DFT results

1. WMo₂Se₆ [#187], -3% (0001) biaxial strain: r2SCAN average electron effective mass 0.47 m₀
2. MnPd₂Ga [#139]: LDA near-Fermi-level density of states (DOS, window half-width ≈ 0.2 eV) 0.394 states/eV per atom, average Fermi velocity 4.486 10⁵ m/s, spin polarization near the Fermi level -22.97 %, largest single-site spin moment (m_max) 3.414 μB, MAE (positive for easy axis) -0.164 meV/atom, E_MCA/V (easy axis positive) -1.931 MJ/m³
3. FeNi3Ag [Cmcm]: r2SCAN near-Fermi-level density of states (DOS, window half-width ≈ 0.2 eV) 0.637 states/eV per atom, spin polarization near the Fermi level -54.59 %, largest single-site spin moment (m_max) 3.183 μB
4. Ga5Al3As8 [Amm2]: PET-OMAD-S (machine-learned potential) formation enthalpy -0.35 eV per atom
5. ZnCuAl₄O₈ [#216]: SevenNet-0 (machine-learned potential) mean atomic volume 9.8 Å3/atom
6. C15 ZrMo₂ [#227]: r2SCAN crystallographic density D_x 8.567 g/cm3, average nearest-neighbor distance 2.842 angstrom, a 7.600 angstrom, average distance from the Mo site to its 6 nearest neighbors 2.687 angstrom [measured: density = 8605 kg/m³ (C15 Laves, polycrystal, theoretical density from lattice constant, XRD), a = 7.596 Å (C15)]
7. Ag2SiSSe2 [Cmc21]: PBEsol formation enthalpy -0.27 eV per atom
8. Rh₂CoSn [#139]: LDA calculated energy band gap 0.00 eV
9. SbAl₇As₈ [#25]: PBEsol mean atomic volume 24.0 Å3/atom
10. CrSn₁₂ [#204]: HSE12s net spin moment 0.33 Bohr magnetons per atom
11. Hf₂Mn₃Ga [#166]: PET-OMat-S (machine-learned potential) G_VRH 68.00 GPa, aggregate Young's modulus Y (VRH) 177.8 GPa, C11 242.8 GPa, C12 120.6 GPa, C13 96.51 GPa, C33 268.6 GPa
12. CuMnS₂ [#194], in the CuCoS₂ lattice: PBEsol+DMFT calculated energy band gap 0.00 eV
13. SrGa₂P₂ [#194], in the SrAl₂P₂ lattice: HSE06 calculated lowest direct bandgap 1.172 eV, median optical excitation energy 4.267 eV
14. cubic perovskite KNbO₃: HSE06 mean atomic volume 12.6 Å3/atom [measured: KNbO3 (P4mm): volume = 12.98 Å³/atom (diffraction)]
15. Ti₂Nb₃Co₅ [#123]: PET-OMat-S (machine-learned potential) bulk modulus K 182 GPa
16. Sn [#166]: r2SCAN mean atomic volume 27.2 Å3/atom [measured: Sn (I41/amd): volume = 27.05 Å³/atom (diffraction)]
17. In₂Ga₂GeO₈ [#12], -1% (001) biaxial strain: r2SCAN a 12.82 angstrom, unit cell dimension b 3.121 angstrom, c lattice constant 9.796 angstrom, crystallographic density D_x 5.884 g/cm3, average nearest-neighbor distance 1.877 angstrom, minimum first-shell distance around Ga 1.839 angstrom
18. Rb₂GeH₅F [#107]: LDA calculated lowest direct bandgap 1.943 eV
19. GeSe₃ [#11], +1.6% (001) biaxial strain: r²SCAN+rVV10 a 5.734 angstrom, unit cell dimension b 3.976 angstrom, c lattice constant 9.294 angstrom, crystallographic density D_x 5.103 g/cm3, average nearest-neighbor distance 2.392 angstrom, minimum first-shell distance around Ge 2.584 angstrom [measured: unstrained Ge0.25Se0.75 (alloy, amorphous): density = 4.35 g/cm³]
20. Si₅C₂Ge₃ [#160], sheared by +6.75% between the [112̄0] and [11̄00] axes: SOGGA near-Fermi-level density of states (DOS, window half-width ≈ 0.2 eV) 0.161 states/eV per atom
21. Ba₂GaTe₄ [#11]: PBEsol formation enthalpy -1.12 eV per atom
22. ZrTiVN₃ [#156], -4.5% (112̄0) biaxial strain, out-of-plane dimension fixed: r2SCAN calculated energy band gap 0.00 eV
23. Nb3TiC2Sn2 [P3m1]: PET-OMAD-S (machine-learned potential) bulk modulus K 149 GPa
24. ZnHF [#31], in the MgHF lattice: HSE06 calculated lowest direct bandgap 4.435 eV, median optical excitation energy 8.008 eV